trigonal RbMgCrCl6 (P312), no spin
functional: DFT (r2SCAN)
unit-cell parameter a: 6.260 Å
c lattice constant: 7.379 Å
crystallographic density Dx: 2.483 g/cm^3
average nearest-neighbor distance ⟨dNN⟩: 2.453 Å

orthorhombic CuCo3Ni2 (Amm2)
functional: HISS
net spin moment: 1.29 μB per atom

tetragonal AgAl2Se4 (P-42m)
functional: DFT (LDA)
remark: without LO-TO splitting
maximum zone-center phonon frequency (no LO-TO splitting): 396 cm-1

monoclinic Cu2HgZrS2Te2 (C2), -1.5% uniaxial strain along [001]
functional: DFT (PBEsol)
remark: doubtful: the gap is so narrow that the bands may be inverted
electron effective mass: 0.34 m_0

orthorhombic Zr2CoNi (Amm2)
functional: TPSS
DOS near EF (about ±0.2 eV): 0.843 states/eV per atom
mean Fermi speed: 2.975 10⁵ m/s

orthorhombic Pd3B2 (Imma)
functional: DFT (PBEsol)
volume: 12.0 Å³ per atom

rhombohedral RhTeBr (R3m)
functional: hybrid DFT (HSE06)
electron effective mass: 0.56 m_0

orthorhombic ScHfAu4Si2 (Amm2)
functional: DFT (r2SCAN)
volume: 17.4 Å³ per atom

black orthorhombic CsPbI3, +1.5% biaxial strain in the (001) plane
functional: DFT (r2SCAN)
E_strained − E_unstrained: 1.276 meV/atom
average in-plane stress (tensile positive): 0.304 GPa

trigonal In3HfRh8 (P3m1)
functional: DFT (PBEsol)
DOS near EF (about ±0.4 eV): 0.877 states/eV per atom

orthorhombic Mn4GaAl3 (Pmmm), no spin
functional: r²SCAN+rVV10
remark: doubtful: it includes the strain energy of another functional's geometry
total energy relative to the ferromagnetically initialized calculation: 957.1 meV per Mn atom

rhombohedral AlB6As7 (R3)
functional: hybrid DFT (HSE06)
theoretical minimum direct energy gap: 2.959 eV

trigonal Au7Ni2 (P-31m), -0.5% uniaxial strain along [1-100]
functional: DFT (r2SCAN)
unit-cell parameter a: 4.945 Å
c lattice constant: 6.806 Å
crystallographic density Dx: 17.17 g/cm^3
average nearest-neighbor distance ⟨dNN⟩: 2.724 Å
shortest Ni–neighbor distance in the first coordination shell: 2.718 Å
longest Ni–neighbour distance in the first coordination sphere: 2.870 Å

hexagonal MgMn5Se6 (P-62m)
functional: PET-OMat-S (machine-learned potential)
remark: without LO-TO splitting
maximum zone-center phonon frequency (no LO-TO splitting): 245 cm-1

tetragonal SbO2 (I41/amd)
functional: DFT (PBEsol)
volume: 15.5 Å³ per atom
measured: SbO2 (Pna21): volume 12.83 Å³/atom (diffraction)

tetragonal Sc5YN6 (P4/mmm)
functional: PET-OMat-S+D3(BJ) (machine-learned potential)
bulk modulus K: 192 GPa